Calculated properties

HSEsol run on CoCl2, two-dimensional (2D) nanosheet, in-plane uniaxial ε = +0.5%, ⊥ shortest lattice translation finished: ionization potential = 8.2 eV
PBE0@PBE run on trigonal Mo2W2SSe7 (P3m1), (0001)-plane biaxial strain: -1.6% finished: calculated band gap = 1.7 eV
DFT (r2SCAN) run on rhombohedral Ti3Cu2TeP6O24 (R3), (0001)-plane biaxial strain: +1.5% finished: volume = 13 Å³/atom
SevenNet-l3i5 (machine-learned potential) run on hexagonal CuCo (P-6m2) finished: shear modulus (Hill average) = 67.54 GPa, Young's modulus (Hill average) = 182.0 GPa, elastic constant C11 = 291.4 GPa, elastic constant C12 = 172.7 GPa, elastic constant C13 = 117.0 GPa, elastic constant C33 = 396.2 GPa
EAM (force field) run on orthorhombic ordered W0.25Mo0.75 (Immm) finished: volume = 16 Å³/atom
DFT (PBE) run on orthorhombic VTiSi2 (Pmmm) finished: lattice constant a = 3.443 Å, lattice constant b = 3.771 Å, lattice constant c = 4.249 Å, density = 4.664 g/cm³, mean distance to the nearest neighbour = 2.553 Å
DFT (PBE) run on monoclinic W2VNb (P2/m) finished: lattice constant a = 5.246 Å, lattice constant b = 4.477 Å, lattice constant c = 5.494 Å, density = 13.36 g/cm³, mean distance to the nearest neighbour = 2.715 Å, β of the conventional cell = 99.67 °
rev-vdW-DF2 run on ReTe2 (P63/mmc) finished: formation energy = 0.2 eV/atom
hybrid DFT (HSE06) run on Sc2Te3, two-dimensional (2D) nanosheet, uniaxial strain εxx = -2%, x ∥ shortest lattice vector finished: ionization potential = 5.6 eV
AM05 run on trigonal MoW2O9 (P-3m1) (remark: doubtful: it includes the strain energy of another functional's geometry) finished: formation energy = -2.0 eV/atom
DFT (PBEsol) run on monoclinic ordered Ge0.5Si4.5C2 (Cm), (100)-plane biaxial strain: +0.5% finished: density of states within about 0.4 eV of the Fermi level = 0.141 states/eV per atom, energy relative to the unstrained cell = 0.607 meV/atom, mean in-plane stress, positive in tension = 1.396 GPa
PBE+U run on K3MnGe2O7 (C2/c) finished: formation energy = -2.1 eV/atom
DFT (PBEsol) run on tetragonal IrCaBaO4 (I4mm), in the unit cell of BaSrIrO4 finished: magnetic moment = 0.0 μB/atom
WC run on tetragonal SnP, (001)-plane biaxial strain: -1% finished: density of states within about 0.2 eV of the Fermi level = 0.242 states/eV per atom, mean Fermi velocity = 13.78 10⁵ m/s, energy relative to the unstrained cell = 3.030 meV/atom, mean in-plane stress, positive in tension = -2.183 GPa
DFT (PBEsol) run on rhombohedral ordered AlP0.25As0.75 (R3m), +3% (0001) biaxial strain, out-of-plane dimension fixed finished: energy relative to the unstrained cell = 20.91 meV/atom, mean in-plane stress, positive in tension = 4.839 GPa
DFT (PBE) run on hexagonal CrEr3BeS7 (P6_3) finished: lattice constant a = 9.494 Å, lattice constant c = 6.003 Å
DFT (PBE) run on orthorhombic CdCa2GeO5 (Pmm2) finished: volume = 20 Å³/atom
Tersoff (force field) run on ZnO, +1.5% strain along [11-20], no Poisson relaxation finished: lowest optical phonon at the zone centre (negative if imaginary) = 132.0 cm⁻¹
PET-OMat-S (machine-learned potential) run on trigonal SnSi5C6 (P3m1), -1% uniaxial deformation along [0001] finished: energy relative to the unstrained cell = 1.695 meV/atom, uniaxial stress, positive in tension = -4.827 GPa
DFT (r2SCAN) run on Ti2SiGeO8 (Immm) finished: electron effective mass = 0.75 m_e
DFT (PBE) run on tetragonal ordered Ge2.5Si0.5N4 (I-4) finished: formation energy = -0.1 eV/atom
r2SCAN+SOC run on hexagonal Na2Te (P6_3/mmc), P = 0.5 GPa finished: volume = 27 Å³/atom [measured: Na2Te (Fm-3m) at ambient pressure: volume 32.42 Å³/atom (diffraction)]
DFT (r2SCAN) run on orthorhombic WTa (Cmmm) finished: volume = 17 Å³/atom
DFT (PBE) run on orthorhombic Al3ZnCrLa (Pmma) finished: lattice constant a = 7.758 Å, lattice constant b = 4.206 Å, lattice constant c = 7.057 Å
DFT (LDA) run on trigonal MoWSeSTe2 (P3m1), +1.6% strain along [11-20], no Poisson relaxation finished: hole mass (harmonic mean over directions) = 1.044 m_e
DFT (LDA) run on trigonal Hf3Se4Te2 (P-3m1) finished: density of states within about 0.2 eV of the Fermi level = 0.183 states/eV per atom
rSCAN run on cubic Cd2RbKF6 (Fm-3m) (remark: doubtful: it includes the strain energy of another functional's geometry) finished: formation energy = -2.7 eV/atom
PET-OMat-S+D3(BJ) (machine-learned potential) run on orthorhombic Ta2O5 (Pmmn), (100)-plane biaxial strain: +1.5% (remark: doubtful) finished: energy relative to the unstrained cell = 7.033 meV/atom, mean in-plane stress, positive in tension = 4.944 GPa
DFT (PBE) run on Al6AsP2Sb3 (Cm), -1.6% uniaxial strain along [001] finished: volume = 26 Å³/atom
WC run on orthorhombic Ga2AsCl (Pmn2_1) finished: hole mass (harmonic mean over directions) = 0.623 m_e
DFT (r2SCAN) run on L12 Fe3Pt (Pm-3m) finished: density of states within about 0.2 eV of the Fermi level = 0.959 states/eV per atom, mean Fermi velocity = 3.085 10⁵ m/s, spin polarisation near the Fermi level = -78.79 %, largest spin moment on one atom = 3.042 μB [measured: ordered moment 2.7 μB (Cu3Au type, for Fe, 4.2 K, atomically ordered)]
PW91 run on 4H-ZnS (P63mc) finished: electron effective mass = 0.16 m_e [measured: ZnS (phase not stated): electron mass 0.28 m_e (300 K)]